ScBSe3 (space group I-4m2), +3% biaxial strain in the (001) plane, other dimensions held by DFT (PBE) → ΔE vs. the undeformed cell 21.98 meV atom⁻¹, mean in-plane normal stress in the tension-positive convention 5.591 GPa
YLuTa2O8 (space group C2, No. 5), +2% [010] uniaxial strain by DFT (r2SCAN) → lattice parameter a 6.942 Å, unit-cell parameter b 11.13 Å, unit-cell parameter c 5.030 Å, mass density 8.514 g/cc, mean NN distance 1.960 Å, shortest center-to-vertex distance in the Ta coordination polyhedron 1.867 Å
SnSi3C2Ge2 (space group Cmm2, No. 35) by GFN1-xTB (tight binding) → wavenumber of the lowest-lying optical phonon at the Brillouin zone centre (negative if imaginary) 26.22 cm^-1
Na3Cr3GeO8 (space group P2/m), +2% uniaxial strain along [010], other dimensions held by DFT (PBEsol) → mean NN distance 2.040 Å, shortest center-to-vertex distance in the Cr coordination polyhedron 1.997 Å, longest Cr bond length in the first coordination shell 2.015 Å
titanium nitride (space group Fm-3m, No. 225), constrained to the ZrN lattice by DFT-LDA → elastic constant C44 132.3 GPa, Poisson's ratio (Hill) 0.122, polycrystalline longitudinal sound velocity 6.913 km/s, shear sound speed (polycrystalline) 4.535 km/s, Debye characteristic temperature from elastic data 652.9 K; vs observed: unstrained TiN (B1, Fm-3m): Debye temperature 636 K (calorimetric, computed per mole of metal atoms only, low-temperature specific heat); unstrained TiN (cubic, Fm-3m): Poisson's ratio 0.19
Nb2AsP (space group Imm2, No. 44) by DFT (PBEsol) → average volume per atom 16 A^3/atom
SnGe2Te3 (space group P-3m1, No. 164), +2% isotropic strain within the (0001) plane by DFT (PBEsol) → calculated bandgap energy 0.0 eV
AuScO2 (space group P6_3/mmc, No. 194), +1.5% isotropic strain within the (0001) plane by PET-OMat-S (machine-learned potential) → ΔE vs. the undeformed cell 3.546 meV atom⁻¹, mean in-plane normal stress in the tension-positive convention 2.705 GPa
InAlPSb (space group P3m1, No. 156), constrained to the InGaPSb lattice by DFT-LDA → DOS within ~0.2 eV of E_F 0.088 states/eV per atom
WGeSiO6 (space group P2, No. 3) by DFT (PBE) (remark: doubtful) → calculated bandgap energy 3.1 eV
hexagonal diamond silicon (space group P6_3/mmc, No. 194) by DFT (PBEsol) → Debye characteristic temperature from elastic data 620.3 K; vs observed: Si (Fd-3m): Debye temperature 640 K
LaSc2S4I (space group P4/mmm, No. 123), constrained to the LaSc2S4Br lattice by DFT (r2SCAN) → bulk modulus B_0 63 GPa
SrAl2HfO6 (space group P4/mmm, No. 123), constrained to the BaAl2HfO6 lattice by DFT (PBEsol) → electron band mass 0.56 m_0
Sr2RuNbO6 (space group I4/m), -3% biaxial strain in the (001) plane by optB88-vdW → net spin moment 0.1 μB/atom
TaMo2CrN4 (space group P3m1) by MACE-MPA-0 (machine-learned potential) → elastic constant C44 148.8 GPa, Poisson's ratio (Hill) 0.303, polycrystalline longitudinal sound velocity 7.565 km/s, shear sound speed (polycrystalline) 4.023 km/s, Debye characteristic temperature from elastic data 621.9 K
stishovite (silica), at p = 8 GPa by LDA (VWN) → calculated bandgap energy 5.7 eV; vs observed: SiO2 (P42/mnm) at ambient pressure: optical gap 8.75 eV (single crystal, 290 K, optical absorption threshold)
HfWO5 (space group Pm, No. 6), +2% isotropic strain within the (001) plane by DFT (PBEsol) → average volume per atom 14 A^3/atom
Hg2SSe (space group P3m1), +2.4% biaxial strain in the (0001) plane, other dimensions held by DFT (PBEsol) → ΔE vs. the undeformed cell 10.55 meV atom⁻¹, mean in-plane normal stress in the tension-positive convention 2.674 GPa
MgZn4O5 (space group I-4m2, No. 119), +3% isotropic strain within the (110) plane by WC → calculated lowest direct bandgap 1.012 eV; vs observed: Zn0.8Mg0.2O (alloy, Fm-3m): smallest direct gap 4.73 eV (film, abstract says band gap)
Be12Cr (space group I4/mmm, No. 139) by r2SCAN+rVV10 → net spin moment 0.1 μB/atom; vs observed: saturation moment per atom 0.023 μB (Mn12Th type)
CaAl2 (space group P6/mmm, No. 191), initial symmetry P-3m1 by DFT (PBE) → average volume per atom 23 A^3/atom; vs observed: CaAl2 (Fd-3m): volume 21.49 Å³/atom (diffraction)
Hf2ZrTiO8 (space group C2/m, No. 12), under biaxial strain of -2.25% in the (001) plane, other dimensions fixed by DFT (PBE) → calculated bandgap energy 2.6 eV
L10 NiFe (space group P4/mmm), +1% biaxial strain in the (001) plane by EAM (force field) → wavenumber of the lowest-lying optical phonon at the Brillouin zone centre (negative if imaginary) 204.8 cm^-1
NaNbO2 (space group P3m1, No. 156) by optB88-vdW (remark: doubtful: it includes the strain energy of another functional's geometry) → formation energy from the elements -2.0 eV atom⁻¹
Cs2PbF6 (space group Fm-3m, No. 225), constrained to the Cs2GeF6 lattice by PBE+D3 → Poisson's ratio (Hill) 0.357, polycrystalline longitudinal sound velocity 2.635 km/s, shear sound speed (polycrystalline) 1.242 km/s, Debye characteristic temperature from elastic data 152.1 K
MgGeO2 (space group Cmc21) by SevenNet-l3i5 (machine-learned potential) → average volume per atom 12 A^3/atom
Zr3Ge3N8 (space group R3) by PET-MAD-S 1.6 (machine-learned potential) → wavenumber of the lowest-lying optical phonon at the Brillouin zone centre (negative if imaginary) 90.66 cm^-1
Ca3FeN3 (space group P6_3/m, No. 176), -0.5% isotropic strain within the (0001) plane by DFT (r2SCAN) → net spin moment 0.0 μB/atom
cubic ReO3 (space group Pm-3m) by DFT (r2SCAN) → Fermi-surface average of v_F 8.710 10⁵ m/s
HfSn5N8 (space group F-43m, No. 216) by PET-OMAD-S (machine-learned potential) → Hill shear modulus 102.6 GPa, Hill Young's modulus E_H 259.5 GPa, elastic constant C11 287.0 GPa, elastic constant C12 132.4 GPa, elastic constant C44 124.0 GPa
aluminum arsenate (space group P3_121, No. 152), under biaxial strain of +4.5% in the (0001) plane, other dimensions fixed by SevenNet-l3i5+D3(BJ) (machine-learned potential) → ΔE vs. the undeformed cell 11.78 meV atom⁻¹, mean in-plane normal stress in the tension-positive convention 2.791 GPa
In4Sb3P (space group P-43m) by MACE-MPA-0 (machine-learned potential) → average volume per atom 34 A^3/atom